Calculated properties

| crystal | symmetry | case | theory | remark | bulk modulus K [GPa] | expt. |
|---|---|---|---|---|---|---|
| rock salt CrN | - | - | MACE-MPA-0 (machine-learned potential) | not the ground state | 145 | bulk modulus = 257 GPa (powder, 300 K, synchrotron X-ray diffraction in a large-volume press) |
| PtPdNi2 | C2/m | - | EAM (force field) | - | 197 | - |
| hcp Cu | - | - | r2SCAN | - | 161 | Cu (Fm-3m): bulk modulus = 137 GPa |
| Sn2GeSeTe2 | P-3m1 | - | optB88-vdW | - | 43 | - |
| rhombohedral perovskite CsGeI3 | - | - | PBEsol+D3(BJ) | doubtful: this method may have relaxed the cell to another structure than the given one | 25 | - |
| In2GaPAs2 | I-4m2 | - | PBE | - | 55 | - |
| Zr2TiSnTe8 | P2/m | - | MACE-MPA-0 (machine-learned potential) | - | 11 | - |
| BaBrI | F-43m | at 4 GPa | PET-OMAD-S (machine-learned potential) | - | 40 | - |